Simulation summary

GGA-PBE run on AlN, (10-10) slab, film 5.4 angstroms in thickness finished: ionization potential = 5.7 eV [lab value: AlN (P63mc): ionisation energy = 9.5 eV (air-exposed epitaxial film, unchanged after sputter and anneal, synchrotron ARUPS)]
PBEsol+D3(BJ) run on α-AlH3, (11-20) slab, film 9.0 angstroms in thickness finished: ionization potential = 6.5 eV
GGA-PBEsol run on SiWO4 in Cmmm, No. 65, (100) slab, film 6.4 angstroms in thickness finished: ionization potential = 4.9 eV
LDA run on CdSnTe2 in R-3m, No. 166, (11-20) slab, film 8.9 angstroms in thickness finished: ionization potential = 4.8 eV
HSE run on BiSbTe3, sheet finished: ionization potential = 5.6 eV
revPBE+D3 run on MgCdCl4, neutral Cd vacancy in a sheet, 24-atom cell finished: ionization potential = 7.4 eV
PW91 run on monoclinic HfO2 in P2_1/c, No. 14, (001) slab, film 5.2 angstroms in thickness finished: ionization potential = 7.0 eV
PBE0@PBE run on SnS2 in Fd-3m, No. 227, (001) slab, film 13.2 angstroms in thickness finished: ionization potential = 7.0 eV [lab value: SnS2 (2H polytype, hexagonal layered, P-3m1): ionisation energy = 6.44 eV (single crystal, (001) face, 300 K, XPS valence band and secondary electron cut-off)]
GGA-PBEsol run on CsNC in Amm2, No. 38, (010) slab, film 14.4 angstroms in thickness finished: ionization potential = 5.7 eV
GGA-PBEsol run on Cd2ZnS2Se in I-4m2, (100) surface, 8.1 Å film finished: ionization potential = 5.7 eV
r²SCAN run on Al4PAsSb2 in Cm, No. 8, (010) slab, film 4.1 angstroms in thickness finished: ionization potential = 5.7 eV
HSE06@PBE run on β-Si3N4 in P6_3/m, No. 176, (0001) slab, film 4.4 angstroms in thickness finished: ionization potential = 6.8 eV
r²SCAN run on MgCd3S2Te2 in R3m, No. 160, (11-20) slab, film 8.7 angstroms in thickness finished: ionization potential = 5.8 eV
SCAN run on zincblende AlP in F-43m, No. 216, (110) slab, film 9.7 angstroms in thickness finished: ionization potential = 6.0 eV
r²SCAN run on Rh2O3 in R-3c, No. 167, (0001) slab, film 9.2 angstroms in thickness finished: ionization potential = 5.2 eV
HSE06@PBE run on HfSSe in C2/m, No. 12, two-dimensional structure, 3-layer stack finished: ionization potential = 6.1 eV
HSE06@PBE run on PbZrBr6 in P312, No. 149, two-dimensional structure, thickness 1 layer finished: ionization potential = 7.5 eV
rev-vdW-DF2 run on ZnGeCl6 in C2, sheet, 1 layer finished: ionization potential = 7.8 eV
r2SCAN+D4 run on HgZn4Se4Te in Imm2, No. 44, (100) slab, film 6.3 angstroms in thickness finished: ionization potential = 5.6 eV
rev-vdW-DF2 run on HfSnS4 in Imma, (110) surface, 5.1 Å film finished: ionization potential = 6.1 eV
GGA-PBE run on GaAl2AsSb2 in P3m1, No. 156, (11-20) slab, film 4.3 angstroms in thickness finished: ionization potential = 5.2 eV
GGA-PBE run on corundum-type In2O3 in R-3c, (0001) surface, 4.9 Å film finished: ionization potential = 5.6 eV [lab value: In2O3 (Ia-3): ionisation energy = 8.15 eV]
GGA-PBEsol run on α-LiGaO2, (11-20) slab, film 4.4 angstroms in thickness finished: ionization potential = 5.5 eV
PBE+D3(BJ) run on GaSb, (110) slab, film 10.7 angstroms in thickness finished: ionization potential = 4.5 eV [lab value: ionisation energy = 4.76 eV (single crystal, (110) face, photoelectric threshold)]
HSE06@PBE run on ordered GaSe0.5S0.5 in P-3m1, No. 164, two-dimensional structure, 2-layer stack finished: ionization potential = 6.1 eV
r²SCAN run on cubic GeTe in Fm-3m, (100) surface, 12.0 Å film (remark: doubtful: the cells may differ in a second way, such as a distortion that only some of them made, so their differences needn't come from the stated change) finished: ionization potential = 4.2 eV
HSE run on TiSn2S6, Sb substituting for Sn in a sheet, 1 in 6 finished: ionization potential = 6.0 eV
HSE06@PBE run on ordered PbS0.5Se0.5 in P4mm, No. 99, (110) slab, film 18.4 angstroms in thickness finished: ionization potential = 4.8 eV
GGA-PBEsol run on M'-YTaO4, (010) slab, film 5.4 angstroms in thickness finished: ionization potential = 7.7 eV
RPBE run on Li2AuAlAs2 in R3m, No. 160, (11-20) slab, film 8.5 angstroms in thickness finished: ionization potential = 3.9 eV
r²SCAN run on CaMgS2 in R-3m, No. 166, (10-10) slab, film 6.7 angstroms in thickness finished: ionization potential = 5.3 eV
LDA run on SnSiGe2 in R3m, (11-20) surface, 8.2 Å film, hydrogen-capped finished: ionization potential = 4.7 eV